Simulation summary

L10 FePt (P4/mmm) was studied in optB88-vdW, where its mean atomic volume equals 14.0 Å³ per atom. Measurements on FePt (P4/mmm) find a volume of 13.70 Å³/atom (diffraction).
WFe3 (Pm-3m, cubic) was studied in r2SCAN, where its total magnetic moment per atom equals 0.98 μB/atom.
Within PBEsol, Ga2B2As3Sb (R3m, rhombohedral) (remark: without LO-TO splitting) is found to have a highest-frequency Γ mode without LO–TO splitting of 639 cm-1.
Within PET-OMat-S (machine-learned potential), ScPdAg (I4mm, tetragonal) is found to have a formation energy from the elements of -0.60 eV/atom.
In4SeS3 (Cm, monoclinic) was studied in MACE-MPA-0+D3(BJ) (machine-learned potential) (remark: without LO-TO splitting), where its highest-frequency Γ mode without LO–TO splitting equals 297 cm-1.
Within LDA, LiYS2 (I-42d, tetragonal) (remark: doubtful: it includes the strain energy of another functional's geometry) is found to have a formation energy from the elements of -1.72 eV/atom.
Li2GeMoN4 (I-4, tetragonal) ((001) biaxial strain, ε = -1%) was studied in HSE06, where its mean atomic volume equals 11.7 Å³ per atom.
IrCoCu2Al4 (Cmm2, orthorhombic) was studied in mBEEF, where its density of electronic states g(E) within roughly 0.2 eV on either side of the Fermi level equals 0.086 states/eV per atom.
PdNb2S4Se2 (C2/m, monoclinic) was studied in LDA, where its density of electronic states g(E) within roughly 0.2 eV on either side of the Fermi level equals 0.179 states/eV per atom.
GaZn5 (P-3m1, trigonal) (fixed GaAl5 cell) was studied in PBEsol, where its density of electronic states g(E) within roughly 0.2 eV on either side of the Fermi level equals 0.318 states/eV per atom, its free-carrier plasma energy averaged over all directions equals 10.78 eV, its in-plane Drude plasma frequency equals 10.73 eV, its intraband plasma frequency ωp (E ∥ c) equals 10.88 eV, its ρ0λ averaged over transport directions equals 6.603 10⁻¹⁶ Ω m² and its ρλ figure of merit for basal-plane transport equals 6.607 10⁻¹⁶ Ω m².
Within PBEsol, Pd8TeS (P-4) (-1.6% biaxial strain in the (001) plane) (remark: without LO-TO splitting) is found to have a highest-frequency Γ mode without LO–TO splitting of 293 cm-1.
Mg5HgO6 (P-6m2, hexagonal) was studied in r2SCAN (remark: doubtful: the gap is so narrow that the bands may be inverted), where its conduction-band effective mass equals 0.17 mₑ.
Within PBEsol, Hf2Zr2CN3 (Cmmm, orthorhombic) is found to have an elastic-constant Debye temperature TD of 594.1 K.
Within r2SCAN+D3(BJ), MgGa2HfO6 (R3, rhombohedral) is found to have a formation energy from the elements of -2.76 eV/atom.
MgMoN2 (P63/mmc) (+1% uniaxial strain along [0001]) was studied in PBEsol, where its ΔE vs. the undeformed cell equals 1.351 meV atom⁻¹ and its tension-positive uniaxial stress equals 5.019 GPa.
BaHgF4 (P4/mmm, tetragonal) was studied in BLYP, where its second-order elastic constant C44 equals -1.82 GPa.
Ca4Pd4ZnHg (C2/m, monoclinic) was studied in PET-OMat-S (machine-learned potential), where its lowest zone-centre optic mode frequency (negative when imaginary) equals 45.89 cm-1.
Nb4InC2S (P-6m2) was studied in PBEsol, where its mean atomic volume equals 14.4 Å³ per atom.
Au2GeSe2Te (Imm2) was studied in HSE06, where its mean atomic volume equals 27.0 Å³ per atom.
Within r2SCAN, KScSTe (R3m, rhombohedral) is found to have a static dielectric constant κ of 14.5.
NaBiTi2O6 (C2/m, monoclinic) was studied in HSE06, where its theoretical E_gap equals 4.11 eV. Experimentally, Na0.5Bi0.5TiO3 (alloy, R3c) has an optical gap of 3.03 eV (ceramic, direct-gap Tauc plot, UV-visible Tauc plot).
CdZn3SeTe3 (Amm2) (+1% biaxial strain in the (010) plane, other dimensions held) was studied in r2SCAN (remark: doubtful), where its average electronic part of the relative permittivity equals 7.543 and its direction-averaged n(0) equals 2.746.
FeBi2 (I4/mcm) was studied in PBEsol, where its lowest zone-centre optic mode frequency (negative when imaginary) equals -34.98 cm-1.
Ta3Ga2 (P4/mbm, tetragonal) was studied in LDA, where its mean atomic volume equals 15.9 Å³ per atom.
SrZrPd2 (P4/mmm, tetragonal) was studied in rev-vdW-DF2, where its mean atomic volume equals 22.1 Å³ per atom.
Within r2SCAN+rVV10, Tl4SSe (C2/m) is found to have an elastic-constant Debye temperature TD of 113.6 K.
Within MS2, TiIr (Cmmm, orthorhombic) ((001) biaxial strain, ε = +1.5%) is found to have a density of electronic states g(E) within roughly 0.2 eV on either side of the Fermi level of 0.654 states/eV per atom and a mean carrier speed at the Fermi energy of 3.524 10⁵ m/s.
Cd3SbBr3 (Pm, monoclinic) was studied in r2SCAN, where its theoretical E_gap equals 1.03 eV.
CV2 (P-3m1, trigonal) (under uniaxial strain of +1.2% in the [11-20] direction) was studied in rVV10, where its density of electronic states g(E) within roughly 0.2 eV on either side of the Fermi level equals 0.560 states/eV per atom, its mean carrier speed at the Fermi energy equals 2.963 10⁵ m/s, its ΔE vs. the undeformed cell equals 1.088 meV atom⁻¹ and its tension-positive uniaxial stress equals -0.359 GPa.
Ta2VSi2Ge (Cmmm, orthorhombic) was studied in PBEsol, where its density of electronic states g(E) within roughly 0.2 eV on either side of the Fermi level equals 0.533 states/eV per atom, its free-carrier plasma energy averaged over all directions equals 6.118 eV and its ρ0λ averaged over transport directions equals 8.782 10⁻¹⁶ Ω m².
Within r2SCAN, beta-HfMo2O8 ((001) biaxial strain, ε = -1%) is found to have a unit cell dimension a of 11.34 Å, a lattice parameter c of 7.446 Å, a ρ_calc of 5.901 g/cc, a mean nearest-neighbour (NN) spacing of 1.824 Å, a shortest Hf–neighbor distance in the first coordination shell of 2.095 Å and a longest Hf bond length in the first coordination shell of 2.266 Å. As measured, HfMo2O8 (C2/c) has a = 11.414, b = 7.91, c = 7.439 Å (powder X-ray diffraction, on the paper's own axes).
SnSi7 (P3m1, trigonal) (under uniaxial strain of -1.6% in the [1-100] direction) was studied in HSE06, where its theoretical E_gap equals 0.00 eV.